First-principles data

crystal & space group & case & method & remark & result & lab value \\
\hline
CuIn$_4$O$_8$Zn & F$\bar{4}$3m & - & MACE-MPA-0 (machine-learned potential) & - & lowest zone-center optical phonon frequency (negative if imaginary) 72.50 cm⁻¹ & - \\
SnS2 & I4/m & +0.75% uniaxial strain along [001] & DFT (LDA) & doubtful: the gap is so narrow that the bands may be crossed or inverted & calculated bandgap energy 0.12 eV & unstrained SnS2 (hexagonal, P-3m1): band gap = 2.3 eV \\
rutile tin(IV) oxide & - & under uniaxial strain of -0.75% in the [100] direction & SevenNet-l3i5 (machine-learned potential) & - & average volume per atom 12.6 Å^3/atom & unstrained SnO2 (P42/mnm): volume = 11.91 Å³/atom (diffraction) \\
Ge$_4$HfSi$_4$Ti$_3$ & C2 & - & DFT-PBEsol & - & formation energy from the elements -0.56 eV atom⁻¹ & - \\
orthorhombic silicon(IV) selenide & Ibam & +1.5% biaxial (001) strain at constant perpendicular cell length & rev-vdW-DF2 & - & average electron effective mass 0.62 m_0 & - \\
Ta2SiN & P4/mmm & - & DFT-PBE & - & density ρ 11.96 g/cm3; average nearest-neighbor distance 2.399 Å; a-axis lattice constant 3.393 Å; unit-cell edge length c 4.875 Å; mean bond length between the Ta site and its 6 nearest neighbours 2.412 Å & - \\
Cl$_6$Cs$_2$PbSn & P4/m & P = 4 GPa & DFT (LDA) & - & a-axis lattice constant 7.237 Å; unit-cell edge length c 5.471 Å; density ρ 4.662 g/cm3; average nearest-neighbor distance 2.793 Å; mean bond length between the Cl site and its 2 nearest neighbours 2.698 Å & - \\
HfZrN2 & P-6m2 & - & rSCAN & doubtful & DOS at the Fermi level 0.281 states/eV per atom; mean Fermi speed 4.607 10⁵ m/s & - \\
AuO2F6 & P-1 & at 3 GPa & r2SCAN+D3(BJ) & - & a-axis lattice constant 4.612 Å; b-axis lattice constant 4.786 Å; unit-cell edge length c 4.896 Å; density ρ 5.520 g/cm3; average nearest-neighbor distance 1.748 Å; shortest O–neighbor distance in the first coordination shell 1.163 Å & AuO2F6 (P-1): a = 4.935, b = 4.98, c = 5.013 Å (single crystal, 151 K, single-crystal X-ray diffraction, on the paper's own axes) \\
SSeW & - & nanosheet, under an in-plane biaxial strain of +2% & DFT-PBE & doubtful & E$_{vac}$ − E$_{CBM}$ 4.42 eV & - \\
CdPbTe$_2$ & Cm & - & DFT (LDA) & doubtful: it includes the strain energy of another functional's geometry & formation energy from the elements -0.15 eV atom⁻¹ & - \\
O$_8$Ti$_3$V & Cmmm & +1.2% isotropic strain within the (100) plane & MACE-MPA-0 (machine-learned potential) & - & energy difference ΔE with respect to the unstrained lattice 4.837 meV atom⁻¹; average in-plane normal stress (+ tensile, − compressive) 5.933 GPa & - \\
AlAs$_2$Ga & P3m1 & - & PBE+D3(BJ) & - & calculated smallest valence-to-conduction band gap at the same k-point 0.989 eV & - \\
Ag$_4$Cl$_3$F & P4/mmm & +1% isotropic strain within the (110) plane & GFN1-xTB (tight binding) & - & average electron effective mass 0.93 m_0 & - \\
AlAsPdTi & Pmn2$_1$ & under uniaxial strain of +1.6% in the [010] direction & DFT-PBE & - & average volume per atom 17.2 Å^3/atom & - \\
LiAg4Sb2 & R-3m & - & vdW-DF-C09 & - & mean density of states in a window of roughly ±0.2 eV centred on E$_F$ 0.315 states/eV per atom & - \\
rutile zinc(II) fluoride & - & - & DFT-PBE & without LO-TO splitting & highest-frequency Γ mode without LO–TO splitting 480 cm⁻¹ & highest zone-centre phonon = 522 cm⁻¹ (polarized Raman scattering at room temperature) \\
fcc titanium & - & - & DFT-PBEsol & - & mean density of states in a window of roughly ±0.2 eV centred on E$_F$ 1.640 states/eV per atom; mean Fermi speed 3.584 10⁵ m/s & - \\
K$_2$Mn$_2$O$_3$ & P2$_1$/c & -2.25% biaxial (100) strain at constant perpendicular cell length & PET-OMat-S (machine-learned potential) & - & energy difference ΔE with respect to the unstrained lattice 7.729 meV atom⁻¹; average in-plane normal stress (+ tensile, − compressive) -3.415 GPa & - \\
In5Sb3As2 & I-4m2 & - & DFT-PBE & - & a-axis lattice constant 4.584 Å; unit-cell edge length c 32.08 Å; density ρ 5.366 g/cm3; average nearest-neighbor distance 2.775 Å; shortest Sb–neighbor distance in the first coordination shell 2.845 Å; d$_{max}$ from Sb to its first coordination shell 2.848 Å & - \\
AlGa$_2$P$_3$ & I$\bar{4}$m2 & - & DFT-PBE & without LO-TO splitting & highest-frequency Γ mode without LO–TO splitting 435 cm⁻¹ & - \\
Zr3Si3N8 & Pm & - & MS2 & - & calculated bandgap energy 2.15 eV & - \\
Al$_2$C$_2$HfNb$_3$ & P3m1 & - & DFT (LDA) & doubtful: it includes the strain energy of another functional's geometry & formation energy from the elements -0.64 eV atom⁻¹ & - \\
C40 CrSi2 & P6222 & - & PET-OMAD-S (machine-learned potential) & - & average volume per atom 11.6 Å^3/atom & volume = 12.02 Å³/atom (diffraction) \\